Simulation summary

Within r2SCAN meta-GGA, PbMn7O12 (Im-3) is found to have a largest local moment of 3.36 Bohr magnetons, a μ0M of 1.54 T and a magnitude of the spin polarisation P at the Fermi energy of 100 %. In the lab, PbMn7O12 (R-3) shows an ordered moment of 3.64 μB (for Mn, the largest of three sites' main Fourier components, at 1.5 K, by neutron diffraction, on a powder).

tungsten osmium germanide (WOsGe) (F4̄3m, no. 216) was studied in r2SCAN meta-GGA, where its density equals 14.38 g/cm³, its cohesive energy of the solid equals 6.65 eV atom⁻¹ and its density of states at the Fermi level equals 0.047 per eV per atom.

cesium silver zirconium selenide (Cs₂Ag₂ZrSe₄) (C222, no. 21) was studied in HSEsol, where its V/N equals 31.0 Å3/atom.

anhydrite-type sodium perchlorate was studied in r2SCAN meta-GGA, where its density equals 2.57 g/cm³, its decomposition energy ΔEd (compound minus competing phases) equals 66 meV per atom and its cohesive energy of the solid equals 2.94 eV atom⁻¹. In experiments on it, the density is 2.499 g/cm³ (orthorhombic, 293 K) and the cohesive energy is 2.818 eV per atom.

Within DFT (PBE), magnesium vanadium boride (Mg₂VB₆) (R3̄m, no. 166) is found to have a V/N of 9.0 Å3/atom.

Sc2CoNi3Sn2 (Pn-3m) was studied in DFT (PBEsol), where its largest local moment equals 0.78 Bohr magnetons, its μ0M equals 0.00 T, its magnitude of the spin polarisation P at the Fermi energy equals 0.0 % and its energy gain of the FM state over the most stable alternative spin configuration equals -26 meV per magnetic atom.

Hf₅Ga₄Pb intermetallic (P4/m, no. 83) was studied in r2SCAN meta-GGA, where its ΔEf equals -0.43 eV atom⁻¹.

Within r2SCAN meta-GGA, strontium osmium oxide (SrOsO₃) (Pnma, no. 62) is found to have a ΔEf of -1.94 eV atom⁻¹.